Simulation summary

Within WC, the (001) surface of wulfenite (PbMoO4) (I41/a) (12.0 Å film) is found to have a valence band maximum below the vacuum level of 7.05 eV.
Within PBEsol, the (11-20) rhombohedral Ca2NCl surface (R-3m, rhombohedral) (5.4 Å slab) is found to have a valence band maximum below the vacuum level of 2.79 eV.
A two-dimensional (2D) nanosheet of InGaSSe was studied in optB86b-vdW (remark: doubtful), where its valence band maximum below the vacuum level equals 5.97 eV.
The (110) surface of Ti2N2O (Cmc21) (5.1 Å film) was studied in PBEsol, where its valence band maximum below the vacuum level equals 4.89 eV.
the (11-20) rhombohedral MgZn2S3 surface (R3m, rhombohedral) (7.7 Å slab) was studied in PBEsol, where its valence band maximum below the vacuum level equals 6.22 eV.
The (100) surface of TiSnO4 (I-4m2) (3.8 Å film) was studied in PBE, where its valence band maximum below the vacuum level equals 7.77 eV.
Within rSCAN, the (001) Ge-I surface (10.0 Å slab, dangling bonds saturated with H) is found to have a valence band maximum below the vacuum level of 4.94 eV.
the (100) orthorhombic HgZn2SeTe2 surface (Imm2, orthorhombic) (4.3 Å slab) was studied in PBEsol, where its valence band maximum below the vacuum level equals 5.34 eV.
the (100) tetragonal Ga2AlAs3 surface (I-4m2, tetragonal) (8.1 Å slab) was studied in PBE, where its valence band maximum below the vacuum level equals 5.11 eV.
Within PBE, a sheet of 1T-HfSe2 (P-3m1) (2 layers) is found to have a valence band maximum below the vacuum level of 5.48 eV.
the (11-20) trigonal GaAlBi2 surface (P3m1, trigonal) (6.7 Å slab) was studied in optB88-vdW, where its valence band maximum below the vacuum level equals 4.63 eV.
The (001) surface of CuZn2As2O8 (P-1) (18.8 Å film) was studied in PBEsol0, where its valence band maximum below the vacuum level equals 9.29 eV.
Within PBE, the (110) tetragonal MgSnS2 surface (P4/mmm, tetragonal) (11.2 Å slab) is found to have a valence band maximum below the vacuum level of 3.47 eV.
the (11-20) trigonal CdZnSe2 surface (P3m1, trigonal) (6.3 Å slab) was studied in PBE, where its valence band maximum below the vacuum level equals 5.86 eV.
The (110) surface of MgV2O6 (C2/m) (9.6 Å film) was studied in PBE+U, where its valence band maximum below the vacuum level equals 7.14 eV.
In experiments on AlN (P63mc), the ionisation energy is 9.5 eV (air-exposed epitaxial film, unchanged after sputter and anneal, synchrotron ARUPS). Within LAK, the (10-10) w-AlN surface (5.4 Å slab) is found to have a valence band maximum below the vacuum level of 5.92 eV.
Within HSE06@PBE, the (11-20) trigonal GaAlP2 surface (P3m1, trigonal) (7.7 Å slab) is found to have a valence band maximum below the vacuum level of 6.14 eV.
In experiments on KF (Fm-3m), the ionisation energy is 10.44 eV (photoelectric threshold). Within LDA, the (001) surface of KF (Fm-3m) (21.2 Å film) is found to have a valence band maximum below the vacuum level of 6.41 eV.
Within r2SCAN, the (001) surface of rock-salt PbSe (Fm-3m) (15.4 Å film) is found to have a valence band maximum below the vacuum level of 4.49 eV.
Within HSE06@PBE, the (010) surface of SiGe (Pmm2) (13.9 Å film, hydrogen-capped) is found to have a valence band maximum below the vacuum level of 4.86 eV.
A two-dimensional (2D) nanosheet of monoclinic BiSbTe3 (Cm, monoclinic) (2 monolayers) was studied in LDA, where its valence band maximum below the vacuum level equals 5.08 eV.
Within PBE, the (110) tetragonal Rb2ClBr surface (P4/mmm, tetragonal) (11.6 Å slab) is found to have a valence band maximum below the vacuum level of 5.37 eV.
The (001) surface of ZnBi (Pbca) (4.1 Å film) was studied in PBEsol, where its valence band maximum below the vacuum level equals 4.09 eV.
Within PBEsol, a (11-20)-oriented film of HfSiC2 (thickness ≈ 10 Å, indices referred to the ordered cell) is found to have a valence band maximum below the vacuum level of 3.78 eV.
Within r2SCAN, the (11-20) surface of Ga5N2P2As (R3m) (3.6 Å film) is found to have a valence band maximum below the vacuum level of 5.87 eV.
Experiment gives CdS (P63mc) an ionisation energy of 7.26 eV (photoemission). The (11-20) face of greenockite (CdS) (6.2 Å slab) was studied in HSE06@PBE, where its valence band maximum below the vacuum level equals 6.73 eV.
Within PBE, the (11-20) rhombohedral InGaMgO4 surface (R3m, rhombohedral) (6.8 Å slab) is found to have a valence band maximum below the vacuum level of 6.06 eV.
Within TPSS, a two-dimensional (2D) nanosheet of SnPtSSe3 (remark: doubtful) is found to have a valence band maximum below the vacuum level of 5.66 eV.
Within HSE06@PBE, the (010) monoclinic YIn2GaN4 surface (Cm, monoclinic) (7.1 Å slab) is found to have a valence band maximum below the vacuum level of 5.24 eV.
the (100) monoclinic Pb6S5Se surface (C2/m, monoclinic) (12.8 Å slab) was studied in PBE, where its valence band maximum below the vacuum level equals 4.54 eV.
A two-dimensional (2D) nanosheet of hexagonal In2SeS (P6_3mc, hexagonal) (1-layer) was studied in LDA (remark: doubtful), where its valence band maximum below the vacuum level equals 6.61 eV.
In experiments on ZrS2 (P-3m1), the ionisation energy is 6.9 eV (single crystal, (001) face, photoemission threshold). the (001) monoclinic ZrS2 surface (P2_1/c, monoclinic) (12.4 Å slab) was studied in PBEsol, where its valence band maximum below the vacuum level equals 5.44 eV.